Compound & Space group & Theory & Result & experiment \\
\hline
monoclinic GaNi$_{3}$Zn$_{2}$O$_{8}$ & C2/m, No. 12 & DFT-r2SCAN & total magnetic moment per atom 0.21 μB/atom & - \\
tetragonal calcium hydride fluoride (CaHF) & P4/nmm, No. 129 & DFT-r2SCAN & formation energy from the elements -2.44 eV atom⁻¹ & - \\
tetragonal Co$_{2}$OBr$_{2}$ & I$\bar{4}$m2, No. 119 & DFT-r2SCAN & mass density 4.74 g/cm3; energy above the convex hull of competing phases 97 meV/atom; atomization energy per atom 3.76 eV atom⁻¹ & - \\
CsMoBr3 & C2/c & r2SCAN+U & volume per atom 36.1 Å³/atom & - \\
rhombohedral ScRbO$_{2}$ & R$\bar{3}$m, No. 166 & DFT-HSE06 & formation energy from the elements -2.76 eV atom⁻¹ & - \\
tetragonal VNa$_{2}$KO$_{4}$ & I$\bar{4}$2m, No. 121 & DFT-r2SCAN & volume per atom 14.9 Å³/atom & - \\
orthorhombic PdPb$_{2}$F$_{6}$ & Cmce, No. 64 & DFT-r2SCAN & volume per atom 16.2 Å³/atom & - \\
tetragonal HeLaOBr & P4/nmm, No. 129 & r2SCAN+rVV10 & volume per atom 23.7 Å³/atom & - \\
rhombohedral GaRh$_{3}$Y$_{2}$ & R$\bar{3}$m, No. 166 & DFT-r2SCAN & mass density 8.68 g/cm3; energy above the convex hull of competing phases -17 meV/atom; atomization energy per atom 5.47 eV atom⁻¹; density of states at the Fermi level 0.45 per eV per atom & - \\
trigonal Mg$_{2}$CaF$_{6}$ & P$\bar{3}$1m, No. 162 & DFT-HSE06 & calculated E$_{g}$ 9.53 eV & - \\
tetragonal AuKSe$_{2}$ & P4/mbm, No. 127 & DFT-r2SCAN & formation energy from the elements -0.71 eV atom⁻¹ & - \\
B1 potassium hydride & - & DFT-r2SCAN & calculated E$_{g}$ 3.88 eV & - \\
triclinic trichloroisocyanuric acid (C$_{3}$O$_{3}$N$_{3}$Cl$_{3}$) & P1, No. 1 & r2SCAN+D4 & mass density 2.00 g/cm3; energy above the convex hull of competing phases 312 meV/atom & - \\
tetragonal CdBiO$_{2}$I & I4mm, No. 107 & r2SCAN+rVV10 & total magnetic moment per atom 0.00 μB/atom & - \\
CdB2O4 & Ama2 & DFT-r2SCAN & r2SCAN electronic dielectric constant 3.40 & - \\
hexagonal Hg$_{3}$AsS$_{4}$Br & P6$_{3}$mc, No. 186 & r2SCAN+D4 & total magnetic moment per atom 0.00 μB/atom & - \\
trigonal Hf$_{2}$NF$_{2}$ & P$\bar{3}$m1, No. 164 & r2SCAN+rVV10 & mass density 10.93 g/cm3; energy above the convex hull of competing phases 350 meV/atom; atomization energy per atom 6.54 eV atom⁻¹; density of states at the Fermi level 0.20 per eV per atom & - \\
BaGaSiH & P63/mmc & DFT-r2SCAN & volume per atom 20.8 Å³/atom & BaGaSiH (P3m1): volume 21.11 Å³/atom (diffraction) \\
Li2BaSiO4 & I-42m & DFT-r2SCAN & total magnetic moment per atom 0.00 μB/atom & - \\
tetragonal TiZnCs$_{2}$Te$_{4}$ & I$\bar{4}$2m, No. 121 & DFT-PBE & volume per atom 38.7 Å³/atom & - \\
monoclinic InTl$_{3}$Cl$_{6}$ & C2/m, No. 12 & HSEsol & formation energy from the elements -1.14 eV atom⁻¹ & - \\
cubic manganese selenide (MnSe) & P$\bar{4}$3m, No. 215 & DFT-r2SCAN & total magnetic moment per atom 2.50 μB/atom & - \\
orthorhombic manganese(II) iodide (MnI$_{2}$) & Pbcn, No. 60 & r2SCAN+U+rVV10 & calculated smallest valence-to-conduction band separation at the same k-point 2.88 eV & MnI2 (P-3m1): band gap 4.4 eV (film, 1 layer, scanning tunnelling microscopy and spectroscopy) \\
hexagonal W$_{3}$Sc$_{2}$C$_{5}$ & P6$_{3}$/mmc, No. 194 & DFT-PBE & formation energy from the elements -0.34 eV atom⁻¹ & - \\
monoclinic Lu$_{3}$TeS$_{2}$Br$_{3}$ & P2$_{1}$/m, No. 11 & r2SCAN+D4 & volume per atom 30.2 Å³/atom & - \\
SrAcMnFeO6 & P4/nmm & r2SCAN+U & mass density 7.27 g/cm3; energy above the convex hull of competing phases -24 meV/atom & - \\
monoclinic ZnNa$_{2}$SiS$_{4}$ & Pc, No. 7 & HSEsol & formation energy from the elements -1.07 eV atom⁻¹ & - \\
α-quartz silica & - & r2SCAN+rVV10 & total magnetic moment per atom 0.00 μB/atom & - \\
monoclinic Mn$_{3}$Cd$_{2}$Te$_{5}$ & Cm, No. 8 & r2SCAN+rVV10 & calculated smallest valence-to-conduction band separation at the same k-point 0.94 eV & - \\
orthorhombic NiNa$_{2}$P$_{2}$ & Cmcm, No. 63 & DFT-r2SCAN & volume per atom 19.2 Å³/atom & - \\
monoclinic OsMnN$_{2}$ & Pc, No. 7 & DFT-r2SCAN & volume per atom 11.0 Å³/atom & - \\
tetragonal ordered In$_{0.5}$Al$_{0.5}$Sb & P$\bar{4}$m2, No. 115 & r2SCAN+rVV10 & incompressibility 52 GPa & - \\